Computed values

r²SCAN+rVV10 run on Zn₂SeCl₂ [I4̄m2, tetragonal] finished: formation enthalpy = -1.16 eV atom⁻¹
r²SCAN+rVV10 run on lithium actinium chloride (LiAcCl₄) [I4₁/a, tetragonal] finished: ρ = 4.02 g/cm^3, energy relative to the most stable decomposition products = 30 meV/atom, atomization energy per atom = 4.44 eV atom⁻¹
hybrid DFT (HSE06) run on KSn(SO4)F [P-1] finished: calculated Eg^dir = 5.01 eV
DFT-PBEsol run on TiYO₃Cl [C2/m, monoclinic], window: 120 400 finished: position of the strongest Raman peak between 120 and 400 cm⁻¹ = 187 cm^-1, differential Raman cross-section per unit volume of the most intense peak between 120 and 400 cm⁻¹ = 220.4 10⁻⁹ per cm and steradian, total Raman dS/dΩ (non-LO modes, 120–400 cm⁻¹) = 869.4 10⁻⁹ per cm and steradian, area fraction of the most intense Raman band in the 120–400 cm⁻¹ range among all bands above 50 cm⁻¹ (excluding longitudinal modes) = 7 %, highest Γ-point phonon frequency without LO–TO splitting = 751 cm^-1
DFT-PBE run on Ru₂Rh intermetallic [Cmcm, orthorhombic] finished: ρ = 12.20 g/cm^3, energy relative to the most stable decomposition products = -4 meV/atom, atomization energy per atom = 6.42 eV atom⁻¹, density of states at the Fermi energy = 0.84 per eV per atom
DFT (r2SCAN) run on Zr₃Co intermetallic [Cmcm, orthorhombic] finished: rms group velocity of electrons at the Fermi energy = 1.77 10⁵ m/s
DFT (r2SCAN) run on Ba3Ga2N4 [Pnna] finished: ρ = 6.15 g/cm^3, energy relative to the most stable decomposition products = -21 meV/atom, atomization energy per atom = 4.16 eV atom⁻¹ [lab value: density = 6.148 g/cm³ (orthorhombic, calculated from X-ray cell)]
r²SCAN+rVV10 run on half-Heusler BiNiMg finished: formation enthalpy = -0.21 eV atom⁻¹
DFT (r2SCAN) run on scandium copper silicide (ScCuSi) [P6₃/mmc, hexagonal] finished: ρ = 4.77 g/cm^3, energy relative to the most stable decomposition products = 40 meV/atom, atomization energy per atom = 4.85 eV atom⁻¹, density of states at the Fermi energy = 0.39 per eV per atom [lab value: ScCuSi (TiNiSi type, Pnma): density = 4.81 g/cm³ (X-ray density, X-ray diffraction)]
r²SCAN+rVV10 run on SO₃ [P2₁/c, monoclinic] finished: static dielectric constant κ = 5.3 [lab value: SO3 (phase not stated): static permittivity = 3.64 (292 K, at 357 MHz)]
hybrid DFT (HSE06) run on AlNaSiO₄ [Cc, monoclinic] finished: volume = 13.2 Å³ per atom [lab value: AlNaSiO4 (P32): volume = 13.44 Å³/atom (300 K, diffraction)]
DFT (r2SCAN) run on ordered Sn₀.₅Si₀.₅N [Cmce, orthorhombic] finished: net spin moment = 0.00 Bohr magnetons per atom
DFT (r2SCAN) run on Li₂MgPb₃ intermetallic [P4/mmm, tetragonal] finished: spectral width of the transparent region above the lowest plasmon frequency = 0.00 eV, width of the photon-energy range with indefinite permittivity = 0.00 eV, chroma in the L*a*b* color space = 8, L* value = 97, red–green coordinate a* = -2, b* color value (+ yellow, − blue) = 8
r²SCAN+rVV10 run on potassium palladium arsenide (K₃PdAs) [Cmcm, orthorhombic] finished: net spin moment = 0.09 Bohr magnetons per atom
DFT (r2SCAN) run on ThZn2Al2 [I4/mmm] finished: volume = 19.0 Å³ per atom
hybrid DFT (HSE06) run on ThNI [P4/nmm, tetragonal] finished: calculated band gap = 3.76 eV